1. Al2InB2Sb4P in Imm2, at the lattice parameters of InAl2B2Sb4As: vdW-DF-C09 reciprocal of the direction-averaged inverse hole effective mass 0.155 m_e
2. Ga2AlN3 (gallium aluminum nitride) in Cm: GGA-PBEsol mean bond length between the Ga site and its 4 nearest neighbours 1.944 angstrom
3. kotulskite (PdTe) in P63/mmc: MACE-MPA-0 (machine-learned potential) C44 14.85 GPa, ν_VRH 0.415, longitudinal sound speed in the polycrystalline material 3.543 km/s, polycrystalline shear wave velocity 1.349 km/s, elastic Debye temperature θD 161.6 K [experiment: Debye temperature = 213 K (NiAs-type hexagonal, single crystal, calorimetric, low-temperature specific heat)]
4. PtCuAl3 in I4mm: PET-OMat-S (machine-learned potential) formation enthalpy -0.5 eV per atom
5. C22H32Te4 in P-1: rVV10 GH 5.16 GPa, isotropic Young's modulus in the Voigt–Reuss–Hill (VRH) scheme 13.71 GPa, ν_VRH 0.328
6. Cd3Hg2ZnS6 (cadmium mercury zinc sulfide) in P3m1: r²SCAN GH 17.12 GPa, isotropic Young's modulus in the Voigt–Reuss–Hill (VRH) scheme 46.98 GPa, C11 82.04 GPa, C12 50.30 GPa, C13 46.12 GPa
7. ScNiCr2O6 (scandium nickel chromium oxide) in R3, -1.2% [11-20] uniaxial strain: r²SCAN cell volume per atom 10 A^3/atom
8. InAlO3 (indium aluminum oxide) in R3c, biaxial ε∥ = -3%, (10-10) plane: r²SCAN lowest optical phonon frequency at Γ (imaginary shown as negative) 145.3 cm^-1, mean clamped-ion dielectric constant 3.857, directionally averaged long-wavelength refractive index 1.964